Calculations on monoclinic In4B2N4AsP (Cm) with DFT-r2SCAN yield a mean distance d_avg of the 3 nearest atoms from the In site of 2.200 angstrom.
With r2SCAN+D3(BJ), we obtain for tetragonal Cu6S2Se (I4/mmm) (remark: doubtful: it includes the strain energy of another functional's geometry) a formation energy from the elements of -0.1 eV atom⁻¹.
Calculations on monoclinic GeSnSSe (Cm) with HSE03 yield a calculated band gap of 0.8 eV.
Calculations on cubic double perovskite Sr2MnWO6 with HSE12s yield a highest spin moment of any atom of 4.410 μB. When Sr2MnWO6 (P21/c) is measured, the ordered moment is 4.54 μB (for Mn, 2.4 K, neutron powder diffraction).
With HISS, we obtain for InAsO4 (Cmmm) a calculated band gap of 3.5 eV.
Calculations on trigonal TiTaGaC (P-3m1) (constrained to the HfTaGaC lattice) with DFT-HSE06 yield a density of states N(E) averaged over approximately EF ± 0.2 eV of 0.270 states/eV per atom.
With DFT-PBEsol, we obtain for Mo2Ru2CoIrSi6 (Fmm2) (+1.2% shear strain between [010] and [001]) a density of states N(E) averaged over approximately EF ± 0.4 eV of 0.451 states/eV per atom, an E_strain of 0.222 meV atom⁻¹ and a shear stress τ of 0.401 GPa.
With optPBE-vdW, we obtain for tetragonal ScAu2Si2 (I4/mmm) (remark: without LO-TO splitting) a highest optical phonon frequency at Γ of 511 cm-1.
With HSEsol+SOC, we obtain for orthorhombic BaAsF (Cmcm) ((001)-plane biaxial strain: +1%) a calculated band gap of 0.0 eV.
With DFT (LDA), we obtain for orthorhombic SrCdZn2In (Imm2) a calculated band gap of 0.0 eV.
Calculations on hexagonal HfZn3 (P63/mmc) with vdW-DF-cx (remark: doubtful: it includes the strain energy of another functional's geometry) yield a formation energy from the elements of -0.2 eV atom⁻¹.
Calculations on monoclinic MgCdCl2 (C2/m) with PET-OMat-S (machine-learned potential) yield a cell volume per atom of 32 Å3/atom.
Calculations on InAlP2 (P3m1) (at 4 GPa) with DFT-PBEsol yield a cell volume per atom of 22 Å3/atom.
With optB88-vdW, we obtain for La3AlS (Pm-3m) a cell volume per atom of 33 Å3/atom.
With DFT-r2SCAN, we obtain for hexagonal VAl5 (P6322) a density of states N(E) averaged over approximately EF ± 0.4 eV of 0.570 states/eV per atom, a G_Hill of 76.62 GPa, a Young's modulus (Voigt–Reuss–Hill average) of 188.9 GPa, a C11 of 204.5 GPa, a C12 of 68.27 GPa and a C13 of 70.91 GPa.
With DFT (LDA), we obtain for Be2SnGeP2As2 (C2) a CBM effective mass of 0.30 m₀.
Calculations on cubic BaSr3O4 (Pm-3m) ((001)-plane biaxial strain: +2%) with HISS (remark: without LO-TO splitting) yield a highest optical phonon frequency at Γ of 332 cm-1.
With SCAN+rVV10, we obtain for Ni3Sn (I4/mmm) a density of states N(E) averaged over approximately EF ± 0.2 eV of 0.635 states/eV per atom and an average Fermi velocity of 4.002 10⁵ m/s.
With DFT-r2SCAN, we obtain for monoclinic BaSrGeSe4 (Pm) a formation energy from the elements of -1.5 eV atom⁻¹.
With DFT-HSE06, we obtain for In2P3N5 (I-4m2) (at 2 GPa) (remark: without LO-TO splitting) a highest optical phonon frequency at Γ of 532 cm-1.
Calculations on rhombohedral CSbO3 (R-3m) with HSE06+D3 yield a calculated density of 4.582 g/cm3, a mean nearest-neighbour (NN) spacing of 1.516 angstrom, a lattice parameter a of 4.929 angstrom, a c-axis lattice parameter of 18.78 angstrom and a mean distance d_avg of the 6 nearest atoms from the Sb site of 2.469 angstrom.
With DFT-PBEsol, we obtain for trigonal CaLaPd2As2 (P-3m1) a cell volume per atom of 21 Å3/atom.
Calculations on hexagonal Ba2Ir (P63mc) with DFT (LDA) yield a calculated band gap of 0.0 eV.
With DFT-r2SCAN, we obtain for tetragonal Nb4Ni4SiGe3 (I4mm) (+0.75% uniaxial strain parallel to [110]) a mean strain normal to the load axis of -0.253 %.